Computed values

According to LAK, Sc at the Mg position (ScMg) in post-perovskite MgSiO₃ (1-in-6 replacement) has a M_tot per cell of 1 Bohr magnetons and a maximum site-projected spin moment of 0.756 Bohr magnetons.

At the HISS level, the orthorhombic LiKO (110) surface in Cmce (12.8 Å thin film) shows a calculated energy band gap of 3.08 eV.

At the HSE06 level, IrPTe in Pbca shows a calculated widest gap in the density of states around EF of 1.579 eV and a calculated electronic gap between occupied and empty levels of 1.579 eV.

At the r2SCAN+SOC level, tetragonal Cu₂SrSiS₄ in I4̄2m shows a calculated lowest direct bandgap of 1.781 eV. In the lab, Cu2SrSiS4 (P31) shows a smallest direct gap of 3.4 eV (powder, diffuse reflectance).

At the optPBE-vdW level, In at the Sn position (InSn) (site 1 of 2) in tetragonal Sn₃Ba₄O₁₀ in I4/mmm (1-in-6 replacement) shows a M_tot per cell of 0.999 Bohr magnetons and a maximum site-projected spin moment of 0.096 Bohr magnetons.

According to PBEsol, the hexagonal YKO₂ (112̄0) surface in P6₃/mmc (3.4 Å thin film) has a calculated energy band gap of 2.53 eV.

At the HSE06+D3 level, a 2D sheet of monoclinic MoWS₂Se₂ in P2/m (2-layer stack) shows an E_vac − E_VBM of 5.14 eV.

According to r2SCAN, a neutral Ra vacancy (VRa) in tetragonal MgRa₂F₆ in I4/mmm (45-atom cell, μi = μi(pure element)) has a formation enthalpy of 13.86 eV.